DFT results

Measurements on HgS (P3121) find a highest zone-centre phonon of 342 cm⁻¹ (Raman and infrared spectroscopy). According to r2SCAN, HgS [R3m] (remark: without LO-TO splitting) has a highest Γ-point phonon frequency of 279 1/cm. At the PBEsol level, Mg3HgTe4 [P-43m] (remark: without LO-TO splitting) shows a highest Γ-point phonon frequency of 263 1/cm.